DFT results

MnP-type nickel monosilicide in Pnma, no. 62 / BLYP / formation enthalpy -0.31 eV/atom [experimental value: formation enthalpy = -85.3 kJ/mol (298 K)]
Pt2Al3 in P-3m1 / BLYP / formation enthalpy -1.10 eV/atom [experimental value: formation enthalpy = -475 kJ/mol, or -0.9846 eV/atom (quoted from the de Boer and Pretorius compilations)]
Hg3Tl2Se4 in C2/c, no. 15 / vdW-DF2 / formation enthalpy -0.19 eV/atom
CuY in Pm-3m, no. 221 / PBE / formation enthalpy -0.26 eV/atom [experimental value: formation enthalpy = -39 kJ/mol]
spinel zinc manganite / r2SCAN+rVV10 / formation enthalpy -2.04 eV/atom [experimental value: formation enthalpy = -1337 kJ/mol (hetaerolite, 298.15 K)]
Sn2Rh in I4/mcm, no. 140 / r2SCANh / formation enthalpy -0.41 eV/atom
paraelectric antimony sulfoiodide / rev-vdW-DF2 / formation enthalpy -0.35 eV/atom [experimental value: SbSI (phase not stated): formation enthalpy = -25.4 kcal/mol (vapour pressure measurement)]
Na7Co2O6 in C2/c / r2SCAN / formation enthalpy -1.44 eV/atom
Cs2CuNbSe4 in Fddd / vdW-DF-cx / formation enthalpy -0.98 eV/atom
rock-salt thulium monotelluride, valence configuration includes 4f / HSEsol / formation enthalpy -1.83 eV/atom
brannerite-type magnesium metavanadate / BEEF-vdW, with its ensemble's spread / formation enthalpy -2.50 eV/atom [experimental value: formation enthalpy = -2208.3 kJ/mol (298 K)]
La2O2(SO4) in C2/c / LAK / formation enthalpy -2.99 eV/atom